Simulation summary

FeRu3Ir4 (Cmmm), no spin by GGA-PBE -> V/N 13.8 Å³ per atom
cubic AlSb by diffusion Monte Carlo on cohesion (with LDA's fixed nodes) -> DMC cohesive energy 3.30 eV per atom; vs experimental value: cohesive energy = 160 kcal/mol, or 3.47 eV per atom (ZnS type, atomization enthalpy at 298 K, thermochemical cycle)
ScN (Cmcm) by GGA-PBE -> magnetic moment 0.00 μB per atom
CsLiZnS2 (P222), start: r²SCAN by GW (G0W0 from r2SCAN) -> theoretical energy band gap 4.65 eV
CoI2 (I-42d) by r2SCAN+U+rVV10 -> theoretical minimum vertical gap between the valence and conduction bands 2.43 eV
LaFe2Ge2 (I4/mmm) by r²SCAN -> maximum on-site magnetic moment 2.86 Bohr magnetons, saturation magnetic polarisation Js 0.69 T, magnitude of the spin polarization at the Fermi level 41 %, energy by which FM order is favored over the best competing order 11.9 meV per magnetic atom
NaLiBeO2 (Pbcm) by r2SCAN+rVV10 -> V/N 8.8 Å³ per atom
BiCrO3 (Fd-3m) by r2SCAN+U -> magnetic moment 0.45 μB per atom; vs experimental value: BiCrO3 (C2/c): saturation moment per atom = 0.01 μB (in a saturating field, approximate weak net moment of antiferromagnet, below 120 K)
ScCrO4 (I41/amd) by r²SCAN -> V/N 11.6 Å³ per atom
KAgTe (P-6m2) by r2SCAN+rVV10 -> theoretical minimum vertical gap between the valence and conduction bands 0.91 eV
Sm4O4Se3 (Amm2) by GGA-PBE -> V/N 19.5 Å³ per atom; vs experimental value: volume = 19.02 Å³/atom (293 K, diffraction)
CsI2Br (Pnma) by r2SCAN+rVV10 -> crystallographic density Dx 4.55 g/cc, decomposition energy ΔEd (compound minus competing phases) -16 meV atom⁻¹, cohesive energy per atom 2.35 eV per atom
VReBr6 (P4_2/m) by r2SCAN+U+rVV10 -> V/N 28.8 Å³ per atom
CsKTa2S6 (P3m1) by r2SCAN+rVV10 -> magnetic moment 0.00 μB per atom
monoclinic GeAs by HSE -> theoretical minimum vertical gap between the valence and conduction bands 1.02 eV; vs experimental value: band gap = 0.8 eV (monoclinic layered, single crystal, 77 K, scanning tunnelling spectroscopy)
Ba2BeSe2F2 (Ibam) by r2SCAN+rVV10 -> V/N 22.0 Å³ per atom
Bi8B27O36F9 (P1), no spin by r2SCAN+rVV10 -> cohesive energy per atom 6.11 eV per atom
MnBe2P2 (P42/nmc) by r2SCAN+rVV10 -> crystallographic density Dx 2.97 g/cc, decomposition energy ΔEd (compound minus competing phases) 34 meV atom⁻¹, cohesive energy per atom 4.05 eV per atom
Yb3Ga4Al5 (P4/mmm), compare: mixture by GGA-PBE -> volume per atom (PBE) 18.90 Å³ per atom, formation energy ΔEf at the Perdew–Burke–Ernzerhof level -0.379 eV per atom
Ba4AlSbO8 (Cmmm) by G0W0 from r2SCAN (with r2SCAN's spin-orbit coupling added) -> theoretical Eg^dir (G0W0+SOC) 5.09 eV, theoretical direct QP gap minus fundamental QP gap (G_0W_0, SOC included) 0.00 eV
La3TeS2Br3 (P2_1/m) by HSE -> theoretical minimum vertical gap between the valence and conduction bands 2.97 eV
Eu6N3I2Cl (P-3m1) by r²SCAN -> modulus of elasticity in shear 32.5 GPa, E-modulus 81 GPa
ScRe5B3 (Fmmm) by r²SCAN -> incompressibility 330 GPa
YSe2 (P2_1/c) by HSE -> theoretical minimum vertical gap between the valence and conduction bands 1.61 eV
RbScSiO4 (I-4), compare: mixture by RPBE -> Eg (RPBE) 4.25 eV
KTlO2 (R-3m) by r²SCAN -> ΔE for O2 release 2.84 eV per molecule, weight fraction released as O2 in the first step 5.8 %
TaNiOs2 (Pnma) by r²SCAN -> magnetic moment 0.00 μB per atom
YNi2Ge (P6_3/mmc) by r²SCAN -> incompressibility 108 GPa
Li5SrO2N (P6_3/mmc) by r²SCAN -> crystallographic density Dx 2.98 g/cc, decomposition energy ΔEd (compound minus competing phases) 59 meV atom⁻¹, cohesive energy per atom 3.71 eV per atom
HfB2O5 (Pnnm) by r²SCAN -> electronic dielectric permittivity εel (r2SCAN meta-GGA) 3.12
(P3N3Br6)(Br2) (Cm) by r2SCAN+rVV10 -> crystallographic density Dx 3.27 g/cc, decomposition energy ΔEd (compound minus competing phases) 58 meV atom⁻¹, cohesive energy per atom 2.95 eV per atom
RbI (I4/mmm) by GGA-PBE -> formation energy from the elements -1.47 eV per atom; vs experimental value: RbI (B1, Fm-3m): formation enthalpy = -333.9 kJ/mol (298.15 K)